- calcium zirconium oxide Ca2Zr3O8 (#12): DFT (r2SCAN) energy of the self-trapped hole level above the valence band maximum 2.16 eV, STH binding energy 0.784 eV
- BaMg2S3 (Immm): r2SCAN+rVV10 formation enthalpy -1.92 eV atom⁻¹
- hexagonal ZrP (10-11): DFT (r2SCAN) E_surf 1.59 J m⁻²
- copper molybdenum selenide Cu2Mo3Se4 (#2), neutral Cu vacancy (VCu), copper-rich environment: DFT (r2SCAN) defect formation energy 0.55 eV
- double perovskite UMgBa2O6, neutral O vacancy (VO): DFT (r2SCAN) total magnetic moment change ΔM upon vacancy formation 2 μ_B
- Fe2LaAsN (#63): DFT (r2SCAN) formation enthalpy -0.80 eV atom⁻¹
- holmium niobium silicide Ho2Nb3Si4 (#14): DFT (r2SCAN) shear modulus μ 103 GPa, elastic modulus 251 GPa
- strontium aluminum oxide Sr2Al2O5 (#46), (310) slab: DFT (r2SCAN) E_surf 1.21 J m⁻²
- MnGe3S8F48 (C2/m): a learned potential, harmonic, on a structure that the potential relaxed and DFT didn't wavenumber of the lowest-lying q = 0 optical phonon computed with an ML potential (negative for an unstable mode) 31 cm-1, maximum phonon frequency at Γ from a machine-learned interatomic potential (no NAC) 952 cm-1, lowest phonon frequency at cell-doubling wavevectors from a machine-learning potential (negative if imaginary) 23 cm-1, largest imaginary phonon frequency from a machine-learning potential (given as negative, 0 if none) 0 cm-1, maximum phonon frequency (machine-learning potential) 957 cm-1, average phonon frequency from a machine-learning interatomic potential 364 cm-1
- Bi2TeS5 (10-1) (#11): r2SCAN+rVV10 E_surf 0.26 J m⁻²
- hafnium telluride Hf2Te3 (#148), (11-20) slab: DFT (r2SCAN) workfunction 4.54 eV
- beta-Ti3Au (Pm-3n), no spin: DFT (r2SCAN) volume 16.4 Å^3/atom [measured: Ti3Au (Pm-3n): volume 16.54 Å³/atom (diffraction)]
- Sr3In2O6 (I4/mmm): r2SCAN, averaged at 300 K, over all directions mean hole effective mass mh* 0.93 m0
- titanium tin oxide TiSn7O16 (#47): r2SCAN+rVV10 shear modulus μ 100 GPa, elastic modulus 259 GPa
- LaMg7 intermetallic (#71): r2SCAN+rVV10 magnetic moment per atom 0.00 Bohr magnetons per atom
- Ca2AgSbO6 (P21/c): hybrid DFT (HSE06) computed Eg^dir 2.71 eV
- terbium bismuth selenide TbBi3Se6 (#11): r2SCAN+rVV10 volume 28.3 Å^3/atom
- TiTc2 (I4/mmm), (110) surface, sites: 2: the study of adsorption in the RPA (on RPBE's orbitals and structures) energy of on-top CO relative to the most favourable alternative site in the random-phase approximation 0.22 eV
- LaTi2Ir2 intermetallic (#139), (104) slab: DFT (r2SCAN) E_surf 1.70 J m⁻²
- Ta4Mo3Ir intermetallic (#47): DFT (r2SCAN) volume 16.5 Å^3/atom
- Fe2MnAl (I4/mmm), (100) surface: DFT (r2SCAN) E_surf 1.94 J m⁻²
- ZrSrGeO5 (#15): r2SCAN+rVV10 magnetic moment per atom 0.00 Bohr magnetons per atom
- BeAg2SiSe4 (#82): DFT (r2SCAN) electronic contribution to the dielectric constant from r2SCAN 6.84
- tetragonal LaVO4 (I41/amd): TASK computed band-gap energy 3.96 eV [measured: LaVO4 (P21/c): optical gap 3.4 eV (roughly, from a Tauc plot that assumes an indirect gap, at room temperature, by diffuse reflectance, on a polycrystal)]